Computed values

Within PBE+D3(BJ), niobium diselenide [No. 194] is found to have a density of electronic states g(E) within roughly 0.2 eV on either side of the Fermi level of 0.862 states/eV per atom. Within DFT (PBE), NbScTe2 [No. 164] is found to have a density of electronic states g(E) within roughly 0.2 eV on either side of the Fermi level of 0.487 states/eV per atom and an average Fermi velocity of 2.652 10⁵ m/s. Within optB88-vdW, AuLuGe [No. 186] (+0.5% uniaxial strain along [0001]) (remark: doubtful) is found to have a density of electronic states g(E) within roughly 0.2 eV on either side of the Fermi level of 0.151 states/eV per atom. Within DFT (PBEsol), Sb2S2Te [No. 139] (remark: doubtful) is found to have a density of electronic states g(E) within roughly 0.2 eV on either side of the Fermi level of 0.134 states/eV per atom. Within WC, Ti2WMoSi4 [Pm] (+1% biaxial strain in the (001) plane) is found to have a density of electronic states g(E) within roughly 0.2 eV on either side of the Fermi level of 0.498 states/eV per atom. AlNiHf [No. 189] was studied in DFT (PBE), where its density of electronic states g(E) within roughly 0.2 eV on either side of the Fermi level equals 0.432 states/eV per atom. Within DFT (LDA), CuNi2Co [No. 10] (-3.6% biaxial strain in the (010) plane, other dimensions held) is found to have a density of electronic states g(E) within roughly 0.2 eV on either side of the Fermi level of 1.218 states/eV per atom, an average Fermi velocity of 2.495 10⁵ m/s, a spin polarisation in the vicinity of the Fermi level of -71.92 % and a maximum atom-resolved spin moment of 1.605 Bohr magnetons. NiPtFe2 [No. 65] (-3% uniaxial strain along [001]) was studied in DFT (LDA), where its density of electronic states g(E) within roughly 0.2 eV on either side of the Fermi level equals 0.720 states/eV per atom, its average Fermi velocity equals 3.820 10⁵ m/s, its spin polarisation in the vicinity of the Fermi level equals -32.89 % and its maximum atom-resolved spin moment equals 2.631 Bohr magnetons. Within vdW-DF-cx, cubic zirconium nitride is found to have a density of electronic states g(E) within roughly 0.2 eV on either side of the Fermi level of 0.327 states/eV per atom, an average Fermi velocity of 10.43 10⁵ m/s, a VRH shear modulus G of 161.6 GPa, a VRH-averaged elastic modulus E of 404.9 GPa, an elastic modulus C11 of 594.3 GPa and an elastic modulus C12 of 112.7 GPa. Experimentally, ZrN (Fm-3m) has a shear modulus of 157 GPa (cubic rocksalt), a Young's modulus of 495 GPa (fcc), a C11 of 471 GPa (rock salt) and a C12 of 88 GPa (295 K, neutron scattering). Within DFT (PBE), Ga4Pd4ZrSr [No. 99] is found to have a density of electronic states g(E) within roughly 0.2 eV on either side of the Fermi level of 0.590 states/eV per atom. Ni5PtMn2 [No. 123] was studied in DFT (LDA), where its density of electronic states g(E) within roughly 0.2 eV on either side of the Fermi level equals 1.212 states/eV per atom, its spin polarisation in the vicinity of the Fermi level equals 14.24 % and its maximum atom-resolved spin moment equals 3.154 Bohr magnetons. Within DFT (PBEsol), ordered W0.6Mo0.4N [No. 38] (+1.6% biaxial strain in the (100) plane) is found to have a density of electronic states g(E) within roughly 0.2 eV on either side of the Fermi level of 0.527 states/eV per atom and a ⟨σ∥⟩ (tension positive) of 10.57 GPa. Within DFT (PBEsol), Ga3Sb2As [P3m1] is found to have a density of electronic states g(E) within roughly 0.2 eV on either side of the Fermi level of 0.040 states/eV per atom. Within DFT (PBEsol), Cu2Nb [No. 181] (at 1.5 GPa) is found to have a density of electronic states g(E) within roughly 0.2 eV on either side of the Fermi level of 0.672 states/eV per atom. Within DFT (PBE), FeMnY2O6 [No. 187] (at 16 GPa) (remark: not the ground state) is found to have a density of electronic states g(E) within roughly 0.2 eV on either side of the Fermi level of 0.366 states/eV per atom, a spin polarisation in the vicinity of the Fermi level of -27.87 % and a maximum atom-resolved spin moment of 3.009 Bohr magnetons. Sn2Ti2Ca [No. 129] was studied in DFT (PBEsol) (remark: doubtful), where its density of electronic states g(E) within roughly 0.2 eV on either side of the Fermi level equals 1.636 states/eV per atom and its spin polarisation in the vicinity of the Fermi level equals 24.78 %. Nb2Ti2ZrN5 [No. 160] (-2.4% uniaxial strain along [0001]) was studied in DFT (PBEsol) (remark: doubtful: the k-mesh, or the interpolation on it, may be too coarse), where its density of electronic states g(E) within roughly 0.2 eV on either side of the Fermi level equals 0.420 states/eV per atom. NiPt2Co2Fe5 [No. 123] was studied in DFT (PBEsol), where its density of electronic states g(E) within roughly 0.2 eV on either side of the Fermi level equals 0.808 states/eV per atom, its spin polarisation in the vicinity of the Fermi level equals -54.53 % and its maximum atom-resolved spin moment equals 2.746 Bohr magnetons. W2Ni3Co3 [Amm2] (on the lattice of W2Rh3Co3) was studied in WC, where its density of electronic states g(E) within roughly 0.2 eV on either side of the Fermi level equals 0.904 states/eV per atom and its maximum atom-resolved spin moment equals 0.000 Bohr magnetons. NbAl2SrO6 [No. 155] was studied in DFT (PBEsol), where its density of electronic states g(E) within roughly 0.2 eV on either side of the Fermi level equals 0.484 states/eV per atom. LuAuSSe [I41md] was studied in DFT (LDA), where its density of electronic states g(E) within roughly 0.2 eV on either side of the Fermi level equals 0.215 states/eV per atom. Within DFT (r2SCAN), ScGe2GaTe5 [P3m1] is found to have a density of electronic states g(E) within roughly 0.2 eV on either side of the Fermi level of 0.341 states/eV per atom. ReMoS3Te [No. 156] (-1% biaxial strain in the (0001) plane) was studied in DFT (LDA), where its density of electronic states g(E) within roughly 0.2 eV on either side of the Fermi level equals 0.311 states/eV per atom. A two-dimensional (2D) nanosheet of ReSnS2Se2 was studied in DFT (r2SCAN), where its density of electronic states g(E) within roughly 0.2 eV on either side of the Fermi level equals 0.208 states/eV per atom.